DFT results

r²SCAN gives Mg$_{2}$AlTaN$_{4}$ [P2/c, no. 13] a net moment of 0.00 μB/atom.
r²SCAN predicts that HgVS$_{2}$ [P2/c, no. 13] has an energy of formation of -0.79 eV/atom.
r²SCAN predicts that Li$_{5}$Ti$_{4}$F$_{18}$ [R$\bar{3}$, no. 148] (remark: the magnetic order is undecided) has a net moment of 0.11 μB/atom.
PBE predicts that Ag$_{2}$BiO$_{4}$ [I4$_{1}$/a, no. 88] has a net moment of 0.00 μB/atom.
r²SCAN predicts that full-Heusler LuPd$_{2}$Pb has a density of 12.78 g/cm³, a cohesive energy of 4.56 eV/atom and a states at Fermi level of 0.41 per eV per atom.
In the lab, Fe(OH)2 (Cmcm) shows a volume of 7.45 Å³/atom (diffraction). r2SCAN+rVV10 gives Fe(OH)2 [Cc] a volume of 7.8 Å³/atom.
G0W0 with spin-orbit coupling predicts that Lu$_{2}$HgS$_{2}$F$_{4}$ [P$\bar{3}$m1, no. 164] has a calculated band gap of 2.92 eV.
When NaHF2 (R-3m) is measured, the density is 2.14 g/cm³. optB86b-vdW gives NaHF$_{2}$ (sodium hydrogen difluoride) [P6$_{3}$/mmc, no. 194] a density of 1.83 g/cm³ and an energy above competing phases of 261 meV/atom.
r2SCAN+rVV10 predicts that KCo2O4 [P21/m] has a shear modulus of 46 GPa and a Young's modulus of 121 GPa.
HSE06 predicts that In$_{2}$HfSe$_{4}$ [P3m1, no. 156] has a calculated least direct gap of 2.15 eV.
r²SCAN gives SmMgSn [I4/mmm, no. 139] a density of 6.11 g/cm³, an energy above competing phases of -61 meV/atom and a states at Fermi level of 0.37 per eV per atom.
Experiment gives ScFe2 (P63/mmc) a saturation moment per atom of 0.7733 μB (powder, 4 K, magnetometry). r²SCAN gives ScFe$_{2}$ [Imma, no. 74] a largest atomic moment of 2.66 μB, a magnetisation of 1.09 T, a size of the spin polarisation at Fermi level of 23 % and a lead of parallel spins over the best other order of 33 meV per magnetic atom.